{"compound": "Pd2PtAl6", "space_group": "P-3m1", "method": "r2SCAN", "volume [Å³ per atom]": 17.1}
{"compound": "Pd3B", "space_group": "Pnma", "measured": "volume 12.49 Å³/atom (diffraction)", "method": "r2SCAN", "volume [Å³ per atom]": 12.7}
{"compound": "Y2Cu2O5", "space_group": "Pnma", "measured": "volume 13.77 Å³/atom (diffraction)", "method": "r2SCAN+U", "volume [Å³ per atom]": 13.8}
{"compound": "CrMo2N6H6", "space_group": "P63/mcm", "method": "r2SCAN+rVV10", "volume [Å³ per atom]": 7.7}
{"compound": "Rb3Hf3Ge3TaO16", "space_group": "R3m", "method": "r2SCANh", "volume [Å³ per atom]": 20.8}
{"compound": "Rb11Ag3O5", "space_group": "C2/m", "method": "r2SCAN+rVV10", "volume [Å³ per atom]": 25.3}
{"compound": "Nd2BeO4", "space_group": "P21/c", "method": "r2SCAN", "volume [Å³ per atom]": 12.2}
{"compound": "Ti7Cd3C4", "space_group": "R-3m", "method": "r2SCAN", "volume [Å³ per atom]": 14.2}